DFT results

Q: What does r2SCAN give for orthorhombic TiAl2 in Cmmm, no. 65?
A: The density of states within about 0.2 eV of the Fermi energy is 0.399 states/eV per atom.

Q: What does PBE give for rhombohedral Ta3V8W in R3m, no. 160 (-1.2% biaxial strain in the (0001) plane)?
A: The density of states within about 0.4 eV of the Fermi energy is 0.809 states/eV per atom, the E_strain is 3.604 meV per atom and the average of the two in-plane principal stresses (tension taken as positive) is -3.487 GPa.

Q: What does LAK give for MgZnO2 in Pmn21 (-3% uniaxial strain along [010], other dimensions held)?
A: The calculated min. direct gap is 2.567 eV.
In experiments on MgZnO2 (alloy, P63mc), the band gap is 4.5 eV (film).

Q: What does MACE-MPA-0+D3(BJ) (machine-learned potential) give for rhombohedral BiIn2GaO6 in R3, no. 146?
A: The volume per atom is 12.8 Å^3/atom.

Q: What does TPSS give for tetragonal Sr2TiRuO6 in P4/mbm, no. 127 (remark: doubtful)?
A: The spin polarization near EF is -45.91 % and the largest on-site spin moment is 1.376 μB.

Task: estimate the rev-vdW-DF2 result for AlB2N3 in P63/mcm.
Answer: lattice parameter a 4.695 Å, unit-cell parameter c 6.904 Å, ρ_calc 2.283 g/cm3 and mean nearest-neighbor separation 1.520 Å

Q: What does PBE give for trigonal lanthanum lutetium oxide in P-3m1, no. 164 (at 6 GPa)?
A: The relative change in volume ΔV/V0 is -4.256 %.

Q: What does SevenNet-l3i5 (machine-learned potential) give for tetragonal Pb3In2O6 in I4/mmm, no. 139?
A: The volume per atom is 16.7 Å^3/atom.

Task: estimate the rev-vdW-DF2 result for trigonal HfMoSe4 in P-3m1, no. 164 (+1.5% biaxial strain in the (0001) plane, other dimensions held).
Answer: calculated band gap 0.00 eV

Task: estimate the MACE-MPA-0 (machine-learned potential) result for orthorhombic NbZr3O8 in Pmmm, no. 47.
Answer: softest optical mode frequency at q = 0 (negative if unstable) -200.4 1/cm

Q: What does PBE give for orthorhombic ordered Sn0.25Si0.75O2 in Fmm2, no. 42?
A: The me* is 0.83 mₑ.

Task: estimate the PBE+D2 result for FeOCl-type titanium nitride bromide.
Answer: calculated band gap 0.61 eV